Nb2S5 (Cmmm, no. 65) / PBE / density: 3.305 g/cm³ / mean distance to the nearest neighbour: 2.397 Å / lattice constant a: 4.926 Å / lattice constant b: 14.81 Å / lattice constant c: 4.768 Å / mean distance from the S site to its first shell of neighbours: 2.434 Å
V3GeTe5Se (Fmm2), +3% shear strain between [010] and [001] / PBE / mean distance to the nearest neighbour: 2.708 Å / shortest distance from Ge to its first shell of neighbours: 2.721 Å / longest distance from Ge to its first shell of neighbours: 3.030 Å
Mg3FeTe4 (P-4m2) / LDA / density: 4.388 g/cm³ / mean distance to the nearest neighbour: 2.670 Å / lattice constant a: 4.415 Å / lattice constant c: 12.41 Å / mean distance from the Fe site to its 4 nearest neighbours: 2.535 Å
gallium nitride (GaN), uniaxial strain ∥ [1-100]: +2% / WC / energy relative to the unstrained cell: 3.617 meV/atom
GaInS2 (P-6m2, no. 187) / LDA / volume: 22.8 Å³ per atom
MoW2 (Fmmm, no. 69) / PBEsol / density: 16.44 g/cm³ / mean distance to the nearest neighbour: 2.725 Å / lattice constant a: 3.148 Å / lattice constant b: 4.451 Å / lattice constant c: 13.37 Å / mean distance from the Mo site to its 8 nearest neighbours: 2.725 Å
Ir6MoTi5 (Pm, no. 6), -0.75% (010) biaxial strain / PBEsol / volume: 14.6 Å³ per atom
Al3C3In (P-6m2, no. 187) / PBE+D3+SOC / density of states within about 0.2 eV of the Fermi level: 0.254 states/eV per atom
hafnium titanate (HfTiO4) (Pmn2_1, no. 31), [001]–[010] shear strain: +1.12% / PBE / energy relative to the unstrained cell: 0.136 meV/atom / shear stress: 0.193 GPa
GeSi3 (P3m1), +2.4% biaxial strain in the (0001) plane / PET-OMat-S (machine-learned potential) / volume: 22.0 Å³ per atom
NbO12Ti5 (C2/m, no. 12), -1.6% (001) biaxial strain / GFN1-xTB (tight binding) / computed band gap: 0.00 eV
ScSi2Yb (Amm2, no. 38), +0.75% (100) biaxial strain / PBE / mean in-plane stress, positive in tension: 1.153 GPa
AlO6Sm2Ti (P4/mmm, no. 123), pressurized to 1.5 GPa / PBE / volume: 11.3 Å³ per atom
theta-Al2O3 (C2/m) / HSE06@PBE / computed smallest direct gap: 6.572 eV; vs measured: Al2O3 (R-3c): band gap 8.8 eV
tetragonal yttrium phosphate, [100]–[001] shear strain: +4.5% / PET-MAD-S 1.6 (machine-learned potential) / lowest optical phonon at the zone centre (negative if imaginary): 107.6 cm⁻¹
Ga3AlN4 (C2/m) / r2SCAN (remark: doubtful) / electron effective mass: 0.29 electron masses
rock-salt lead selenide (Fm-3m, no. 225), -1.6% (001) biaxial strain / PW91 / lowest optical phonon at the zone centre (negative if imaginary): 34.41 cm⁻¹
Ge6PbSi5 (P3m1, no. 156), uniaxial strain ∥ [0001]: +1.5% / r2SCAN / volume: 23.0 Å³ per atom
CuFe2Ge2Mn (P3m1, no. 156) / PBEsol / computed band gap: 0.00 eV
Al4SSe3 (P3m1, no. 156), -3% (0001) biaxial strain / r2SCAN / computed band gap: 1.71 eV
tetragonal calcium titanate, +2.4% (001) biaxial strain / PBEsol+U / computed smallest direct gap: 2.540 eV; vs measured: unstrained CaTiO3 (orthorhombic perovskite, Pnma): smallest direct gap 3.5 eV (Gamma-Gamma, approximate)
NaCl-type indium phosphide / PBEsol / density of states within about 0.2 eV of the Fermi level: 0.519 states/eV per atom / mean Fermi velocity: 7.573 10⁵ m/s / shear modulus (Hill average): 40.69 GPa / Young's modulus (Hill average): 105.5 GPa / energy relative to the wurtzite structure: 176.4 meV/atom / Poisson's ratio (Hill average): 0.297; vs measured: InP (F-43m): Young's modulus 86 GPa, Poisson's ratio 0.292 (isotropic average of measured elastic constants); InP (zincblende, F-43m): shear modulus 36.5 GPa (isotropic polycrystal average)
Mn7CuPt2O12 (C2) / r2SCAN / largest spin moment on one atom: 4.490 μB
NiZnSn8 (C222), -0.75% biaxial strain in the (100) plane / LDA (remark: doubtful) / density of states within about 0.2 eV of the Fermi level: 0.502 states/eV per atom